According to HSE, BaCu2Se2 (Pnma) has a calculated direct gap Eg^dir of 1.66 eV, a mass density of 6.37 g/cm³ and a ΔE vs. competing phases of -30 meV atom⁻¹. As measured, it has a band gap of 1.63 eV (diffuse reflectance).
At the HSE level, NaGeAs (R3m, rhombohedral) shows a calculated direct gap Eg^dir of 1.28 eV.
At the HSE level, potassium acid carbonate (KHCO3) (P1, triclinic) shows a calculated direct gap Eg^dir of 7.02 eV.
According to HSE, KCsTeO3 (P-3m1, trigonal) has a calculated direct gap Eg^dir of 4.82 eV.
According to HSE, CuTaBa3As4 (Pnma, orthorhombic) has a calculated direct gap Eg^dir of 1.60 eV, a mass density of 5.66 g/cm³ and a ΔE vs. competing phases of 30 meV atom⁻¹.
At the HSE level, mercury(II) metavanadate (HgV2O6) (C2/m, monoclinic) shows a calculated direct gap Eg^dir of 3.97 eV and a calculated SOC-corrected band gap of 3.82 eV.
At the HSE level, LuAgSe2 (P212121, orthorhombic) shows a calculated direct gap Eg^dir of 2.08 eV.
According to HSE, Ga2CaN2 (R-3m, rhombohedral) has a calculated direct gap Eg^dir of 2.35 eV, a mass density of 5.22 g/cm³ and a ΔE vs. competing phases of 16 meV atom⁻¹.
According to HSE, NbLiI2Cl6 (P2/m, monoclinic) has a calculated direct gap Eg^dir of 1.64 eV.
According to HSE, caesium hydroxide (CsOH) (Pnma, orthorhombic) has a calculated direct gap Eg^dir of 5.43 eV.
At the r2SCAN+U level, ilmenite nickel titanium trioxide shows a calculated direct gap Eg^dir of 2.50 eV.
At the HSE level, Ca3La2YO12B3 (P1, triclinic) shows a calculated direct gap Eg^dir of 5.68 eV.